Calculated properties

crystal & symmetry & case & functional & remark & result & expt. \\
\hline
InAl₅Sb₆ & Pm, no. 6 & (001) plane strained biaxially by +1%, remaining dimensions unchanged & HSE06@PBE & - & computed band gap 1.52 eV & - \\
3R-GaSe & - & ε_[11̄00] = +0.8%, uniaxial & DD-r2SCANH & - & computed band gap 2.03 eV & unstrained GaSe (R3m): band gap 2.0 eV \\
CaLuSeS & P4mm, no. 99 & - & HSE06 hybrid DFT & - & formation enthalpy -2.02 eV atom⁻¹ & - \\
Ti₃Mo₅ & Cmmm, no. 65 & - & EAM (force field) & - & bulk modulus K 193 GPa & - \\
Ti3HfCN3 & P4/mmm & +4.5% uniaxial strain along [110] & GFN1-xTB (tight binding) & - & cell volume per atom 9.9 Å^3/atom & - \\
ScAl₂Ga₂N₅ & I4̄m2, no. 119 & - & HSE06 hybrid DFT & - & a 3.191 angstrom; unit-cell parameter c 22.67 angstrom; mass per unit volume 4.437 g/cm^3; ⟨d_NN⟩ 1.937 angstrom; d_min(Sc–first shell) 2.068 angstrom; distance from scandium to the furthest atom in its first coordination sphere 2.068 angstrom & - \\
Zr₂SnP & P6₃/mmc, no. 194 & - & PET-OMat-S (machine-learned potential) & - & formation enthalpy -1.00 eV atom⁻¹ & - \\
Ba₂FeF₆ & I4/mmm, no. 139 & - & r2SCAN meta-GGA & - & mass per unit volume 5.386 g/cm^3; ⟨d_NN⟩ 2.271 angstrom; a 4.215 angstrom; unit-cell parameter c 15.43 angstrom; mean distance between the iron site and the 6 closest atoms 2.049 angstrom & - \\
Mn₂Cu₃Ge & P6₃/mmc, no. 194 & - & DFT (PBEsol) & not the ground state & magnetic moment 1.21 μB per atom & - \\
NbS₂ & - & 2D sheet, +2% in-plane uniaxial strain perpendicular to the shortest lattice vector, other dimensions fixed & DFT (PBEsol) & - & min. optical phonon freq. at Γ (imag. as negative) 224.2 cm^-1 & - \\
In₃AuAl₃Ge₂ & P6̄2m, no. 189 & ε_biax = +2.4% in the (101̄0) plane & r2SCAN meta-GGA & - & density of electronic states g(E) within roughly 0.2 eV on either side of the Fermi level 0.356 states/eV per atom; half-trace of the in-plane stress tensor (compression negative) 2.515 GPa & - \\
C₄H₁₀Br₂CuN₁₀ & P1̄, no. 2 & under 4 GPa & DFT-LDA & - & highest spin moment of any atom 0.476 μ_B & - \\
WNb₃C₂N₂ & P3m1, no. 156 & - & r2SCAN meta-GGA & - & mass per unit volume 9.772 g/cm^3; ⟨d_NN⟩ 2.200 angstrom; a 2.965 angstrom; unit-cell parameter c 11.48 angstrom; mean distance between the tungsten site and the 6 closest atoms 2.182 angstrom & - \\
GeAs₄STe₆ & P3̄m1, no. 164 & (0001) plane strained biaxially by +1.5%, remaining dimensions unchanged & DFT-LDA & - & computed minimum direct energy gap 0.394 eV & - \\
ScV₂B₆ & P6/mmm, no. 191 & - & SevenNet-l3i5 (machine-learned potential) & - & Voigt–Reuss–Hill shear modulus 157.8 GPa; Young's modulus (Voigt–Reuss–Hill average) 392.8 GPa; c11 524.0 GPa; c12 177.9 GPa; c13 141.8 GPa; c33 374.8 GPa & - \\
La2Ni4ZnGa3 & P-4m2 & +2.4% uniaxial strain along [110], other dimensions held & DFT (PBEsol) & doubtful & energy difference ΔE with respect to the unstrained lattice 2.961 meV per atom & - \\
CrNi₃ & Pmmn, no. 59 & - & DFT-LDA & - & density of electronic states g(E) within roughly 0.2 eV on either side of the Fermi level 1.139 states/eV per atom; highest spin moment of any atom 0.006 μ_B & - \\
CsKZn₂Bi₂ & P3̄m1, no. 164 & - & BLYP & - & min. optical phonon freq. at Γ (imag. as negative) 23.33 cm^-1 & - \\
Hg₆S₂SeTe₃ & P3m1, no. 156 & - & PET-OMat-S (machine-learned potential) & - & Voigt–Reuss–Hill shear modulus 13.19 GPa; Young's modulus (Voigt–Reuss–Hill average) 35.46 GPa; c11 60.11 GPa; c12 27.54 GPa; c13 24.74 GPa; c33 67.26 GPa & - \\
NiRhCu₆ & P4/mmm, no. 123 & - & PET-OMat-S (machine-learned potential) & - & c44 92.90 GPa; Voigt-Reuss-Hill Poisson ratio ν_VRH 0.364; isotropic aggregate V_P 4.930 km/s; shear sound speed (polycrystalline) 2.277 km/s; θ_D^el 333.4 K & - \\
TiFeN & P4/nmm, no. 129 & parallel (FM) spin order & MS1 & - & magnetic moment 0.77 μB per atom & - \\
NbRh2Co & Ama2 & - & r2SCAN meta-GGA & - & computed band gap 0.00 eV & - \\
Zr₄CrS₄ & I4/m, no. 87 & - & DFT (PBEsol) & - & formation enthalpy -1.32 eV atom⁻¹ & - \\
Pb₅Ge₆C & Pm, no. 6 & - & PET-OMAD-S (machine-learned potential) & doubtful: it relaxed to a cell whose proportions differ from the given one's by over 8% & bulk modulus K 37 GPa & - \\